DFT results

Formula & Space group & System & Functional & Remark & Calculated energy band gap [eV] & experiment \\
\hline
Cs$_2$NbSeCl$_5$(100) slab & I4mm, No. 107 & film thickness 3.6 Å & HSE12 & - & 3.31 & - \\
Ti$_4$RhAg(110) slab & P4/mmm, No. 123 & film thickness 6.4 Å & HSE06 & - & 0.00 & - \\
Ba$_2$Ru$_2$AsP & Imma, No. 74 & - & HISS & - & 0.00 & - \\
Hf3Ga3Al4Tl2 & F222 & - & BEEF-vdW & - & 0.00 & - \\
CdI2 & R-3m & - & HISS & - & 3.67 & CdI2 (P63mc): band gap = 3.47 eV (an indirect gap, at an unstated temperature, from the absorption edge) \\
SrLa$_5$Ag$_6$(100) slab & Cmmm, No. 65 & film thickness 8.0 Å & SOGGA & - & 0.00 & - \\
Sr2Rh & - & (111) film, about 8 Å thick, with Ca for the outermost Sr & HSE06 & - & 0.00 & - \\
Sr$_3$PtAl$_3$Sn$_2$ & P-62m, No. 189 & - & HSE06 & - & 0.00 & - \\
Mg$_3$Au$_2$In(101) slab & P4/mmm, No. 123 & film thickness 6.3 Å & HSE03+SOC & - & 0.00 & - \\
Pd4Au5 & I4/mmm & (100) surface, 8.5 Å film & HISS & - & 0.00 & - \\
Hf$_2$Nb$_2$C$_3$(001) slab & C2/m, No. 12 & film thickness 5.3 Å & r²SCAN & - & 0.00 & - \\
RbAuSe(100) slab & Cmcm, No. 63 & film thickness 10.1 Å & LDA & - & 1.38 & - \\
UO$_2$Br & - & 2D slab & optB86b-vdW+U+SOC & - & 1.83 & - \\
HgZn4STe4 & Imm2 & (100) surface, 4.3 Å film & HSE06 & - & 2.96 & - \\
ZrRuAl(10-10) slab & P-62m, No. 189 & film thickness 21.0 Å & HSE06 & - & 0.00 & - \\
CrTiHfN$_3$(11-20) slab & P3m1, No. 156 & film thickness 4.6 Å & HSE06 & not the ground state & 0.00 & - \\